Rb2PdI2Br4 (I4/mmm): theory against experiment

Lattice constant a: calculated: r2SCAN meta-GGA 8.403 Å | lab: 8.41 Å (diffraction); 8.409 Å
Lattice constant c: calculated: r2SCAN meta-GGA 8.909 Å | lab: 9.023 Å (diffraction); 9.023 Å
Volume: calculated: HSEsol 33.55 Å³/atom; DFT (PBE) 36.37 Å³/atom; r²SCAN+rVV10 33.4 Å³/atom | lab: 35.45 Å³/atom (diffraction)